compound	space group	case	method	remark	result	experiment
GeSi6C	P3m1	+1.5% biaxial strain in the (0001) plane	r2SCAN+rVV10	-	density of states N(E) averaged over approximately E_F ± 0.2 eV 0.059 states/eV per atom	-
ordered PbGe0.25Sn0.75	P-43m	-	DFT (PBEsol)	-	density of states N(E) averaged over approximately E_F ± 0.2 eV 0.178 states/eV per atom; G_H 13.30 GPa; Young's modulus (Voigt–Reuss–Hill average) 35.50 GPa; elastic constant C11 48.07 GPa; elastic constant C12 29.81 GPa; elastic constant C44 17.11 GPa	-
Ca3In2Ga	Cmmm	-	BEEF-vdW	-	density of states N(E) averaged over approximately E_F ± 0.2 eV 0.475 states/eV per atom	-
hcp iridium	-	-	DFT (PBEsol)	-	density of states N(E) averaged over approximately E_F ± 0.2 eV 1.156 states/eV per atom; G_H 161.8 GPa; Young's modulus (Voigt–Reuss–Hill average) 426.2 GPa; energy relative to fcc 81.44 meV/atom; VRH Poisson's ratio 0.317; polycrystalline longitudinal sound velocity 5.171 km s⁻¹	Ir (Fm-3m): shear modulus = 214 GPa, longitudinal speed of sound = 5.38 km/s (298 K); Ir (fcc, Fm-3m): Young's modulus = 530 GPa (298 K, annealed), Poisson's ratio = 0.26 (293 K)
ordered Sn0.5Ge3.5C	I-4m2	+2% (100) biaxial strain	vdW-DF-cx	doubtful	density of states N(E) averaged over approximately E_F ± 0.2 eV 0.300 states/eV per atom	-
PtNiAl2	I-4m2	-	vdW-DF	-	density of states N(E) averaged over approximately E_F ± 0.2 eV 0.262 states/eV per atom; Fermi-surface average of v_F 7.255 10⁵ m/s	-
ordered HfSe1.5Te0.5	P3m1	-2.25% axial strain in the [1-100] direction	optB88-vdW	-	density of states N(E) averaged over approximately E_F ± 0.2 eV 0.189 states/eV per atom	-
HfTi2Al4	I4/mmm	-	MS0	-	density of states N(E) averaged over approximately E_F ± 0.2 eV 0.664 states/eV per atom	-
iron platinum	P4/mmm	with the lattice vectors of TaPt	DFT (PBEsol)	-	density of states N(E) averaged over approximately E_F ± 0.2 eV 0.775 states/eV per atom; Fermi-surface average of v_F 4.590 10⁵ m/s; spin polarization P close to the Fermi level -47.67 %; largest local spin magnetic moment μ_spin 3.155 μB	FePt (P4/mmm): ordered moment = 2.8 μB (for Fe, by neutron diffraction, on a bulk sample)
TiNb6In	Pm-3	-	DFT-LDA	-	density of states N(E) averaged over approximately E_F ± 0.2 eV 1.243 states/eV per atom	-
V4Cr	R-3m	at 12 gigapascals	DFT (r2SCAN)	-	density of states N(E) averaged over approximately E_F ± 0.2 eV 1.252 states/eV per atom	-
Sr2Cr2OS2F2	I4/mmm	at 12 gigapascals	PBEsol+U	-	density of states N(E) averaged over approximately E_F ± 0.2 eV 0.136 states/eV per atom; spin polarization P close to the Fermi level 100 %; largest local spin magnetic moment μ_spin 3.771 μB	-
Cu4Si	I4/m	+0.75% axial strain in the [001] direction	WC	-	density of states N(E) averaged over approximately E_F ± 0.2 eV 0.263 states/eV per atom	-
In3Te4	R-3m	-	DFT-LDA	-	density of states N(E) averaged over approximately E_F ± 0.2 eV 0.244 states/eV per atom	-
Hf4RhAu	P4/mmm	-	r2SCAN+SOC	-	density of states N(E) averaged over approximately E_F ± 0.2 eV 0.524 states/eV per atom	-
MnNi2Ga	P4/mmm	-	DFT (PBEsol)	-	density of states N(E) averaged over approximately E_F ± 0.2 eV 0.485 states/eV per atom; Fermi-surface average of v_F 3.509 10⁵ m/s; spin polarization P close to the Fermi level -35.18 %; largest local spin magnetic moment μ_spin 3.304 μB	MnNi2Ga (phase not stated): ordered moment = 2.8 μB (for Mn, 100 K, polarised neutron diffraction)
ordered Sn0.4Si0.2Ge0.4	R3m	-	HISS	-	density of states N(E) averaged over approximately E_F ± 0.2 eV 0.028 states/eV per atom	-
Rh2CuAl	P4/mmm	-	hybrid DFT (HSE06)	-	density of states N(E) averaged over approximately E_F ± 0.2 eV 0.566 states/eV per atom; Fermi-surface average of v_F 4.460 10⁵ m/s	-
Ta6O	C2/m	at 10 gigapascals	DFT (r2SCAN)	-	density of states N(E) averaged over approximately E_F ± 0.2 eV 0.473 states/eV per atom	-
CaHfNbIr2	I-4m2	with the lattice vectors of CaTiNbIr2	r2SCAN-L	-	density of states N(E) averaged over approximately E_F ± 0.2 eV 0.547 states/eV per atom	-
TiSn2Se6	C2/m	-	rVV10	-	density of states N(E) averaged over approximately E_F ± 0.2 eV 0.366 states/eV per atom	-
Y3PSe2	P-3m1	-	hybrid DFT (HSE06)	-	density of states N(E) averaged over approximately E_F ± 0.2 eV 0.327 states/eV per atom	-
antiperovskite Ni3ZnC	-	-0.8% (001) biaxial strain	DFT (r2SCAN)	-	density of states N(E) averaged over approximately E_F ± 0.2 eV 0.901 states/eV per atom; E_strained − E_unstrained 1.734 meV/atom; mean in-plane stress σ_∥ (positive = tensile) -3.468 GPa	-
Y2IrNi3	R-3m	with the lattice vectors of Sc2IrNi3	DFT (PBEsol)	-	density of states N(E) averaged over approximately E_F ± 0.2 eV 0.827 states/eV per atom; directionally averaged resistivity–mean free path product 9.559 10⁻¹⁶ Ω m²; bulk resistivity × MFP, basal plane 9.564 10⁻¹⁶ Ω m²; ρλ along the c-axis 9.550 10⁻¹⁶ Ω m²	-
Sr2Ga3Al	Cm	-	DFT (PBEsol)	-	density of states N(E) averaged over approximately E_F ± 0.2 eV 0.244 states/eV per atom; G_H 36.71 GPa; Young's modulus (Voigt–Reuss–Hill average) 87.72 GPa; ħω_p (directional average) 2.750 eV; directionally averaged resistivity–mean free path product 41.24 10⁻¹⁶ Ω m²; VRH Poisson's ratio 0.195	-
Rh3Ni2	C2/m	-	DFT-LDA	-	density of states N(E) averaged over approximately E_F ± 0.2 eV 1.629 states/eV per atom	-
PdCuSb2	P-3m1	-	r2SCAN+SOC	-	density of states N(E) averaged over approximately E_F ± 0.2 eV 0.400 states/eV per atom	-
Zr5Hg	P4/mmm	-	DFT-LDA	-	density of states N(E) averaged over approximately E_F ± 0.2 eV 1.022 states/eV per atom	-
TiNb5	C2/m	-	DFT (PBEsol)	-	density of states N(E) averaged over approximately E_F ± 0.2 eV 1.548 states/eV per atom; G_H 30.36 GPa; Young's modulus (Voigt–Reuss–Hill average) 85.91 GPa; VRH Poisson's ratio 0.415; polycrystalline longitudinal sound velocity 5.058 km s⁻¹; speed of sound (shear waves, polycrystal) 1.927 km s⁻¹	-
Ag2Te2S	C2/m	-	r2SCAN+SOC	-	density of states N(E) averaged over approximately E_F ± 0.2 eV 0.446 states/eV per atom	-
In3GaP2Sb2	R3m	+3.6% biaxial strain in the (0001) plane	DFT (r2SCAN)	-	density of states N(E) averaged over approximately E_F ± 0.2 eV 0.032 states/eV per atom; E_strained − E_unstrained 25.76 meV/atom; mean in-plane stress σ_∥ (positive = tensile) 3.744 GPa	-
Sc3Ru3BP2	P-62m	-	DFT (PBEsol)	-	density of states N(E) averaged over approximately E_F ± 0.2 eV 0.221 states/eV per atom; G_H 117.7 GPa; Young's modulus (Voigt–Reuss–Hill average) 293.2 GPa; elastic constant C11 371.8 GPa; elastic constant C12 121.3 GPa; elastic constant C13 128.8 GPa	-